DFT results

[r²SCAN+D3(BJ)] 1T-PtS2: mean atomic volume = 18.5 Å³/atom [measured: volume = 18.26 Å³/atom (diffraction)]